PBE0 predicts that bismuth orthoborate (BiBO3) (P21/c, monoclinic) has a cell volume per atom of 13 A^3/atom. Measurements on BiBO3 (P21/c) find a volume of 13.07 Å³/atom (diffraction). r2SCAN predicts that PrRu4B4 (P42/n) has a density ρ of 8.63 g/cm^3, an energy above the lowest-energy combination of other phases of 1 meV/atom and a D(EF) of 0.73 per eV per atom. r2SCAN gives B1 indium monoselenide a bulk modulus B of 58 GPa. When it is measured, the bulk modulus is 51.2 GPa (rock-salt, high-pressure phase, equation of state extrapolated to zero pressure, powder XRD). r2SCAN+U gives TcMoLaSrO6 (Pc, monoclinic) a heat of formation of -2.7 eV per atom. r2SCAN+U predicts that VNiBiPbO6 (R3, rhombohedral) has a maximum atomic magnetic moment μ_max of 1.68 μ_B, a Js of 0.00 T and an energy advantage of parallel spin alignment over the best alternative arrangement of -2 meV per magnetic atom. r2SCAN gives BiLa4O4I (Cmmm, orthorhombic) a modulus of rigidity of 32 GPa and a Young's modulus E of 83 GPa. HSE06, on the structure from r2SCAN+U predicts that V2CrAlO8 (P-1, triclinic) has a high-frequency dielectric constant of 4.98. r2SCAN predicts that SnNaB6 (Cmce, orthorhombic) has a heat of formation of 0.1 eV per atom. HSE06, on the structure from r2SCAN+U gives Ruddlesden-Popper dicalcium manganate (I41/acd, tetragonal) a high-frequency dielectric constant of 4.91. HSE06 gives half-Heusler yttrium palladium bismuthide a theoretical Eg (direct) of 0.32 eV. As measured, it has a band gap of 0.1 eV (4.6 K, scanning tunnelling spectroscopy). r2SCAN predicts that ZnHgAsCl (Pna21, orthorhombic) has a modulus of rigidity of 9 GPa and a Young's modulus E of 20 GPa. r2SCAN gives In2Ca2Te3 (R-3m, rhombohedral) a density ρ of 5.05 g/cm^3 and a cohesive energy of 3.45 eV per atom.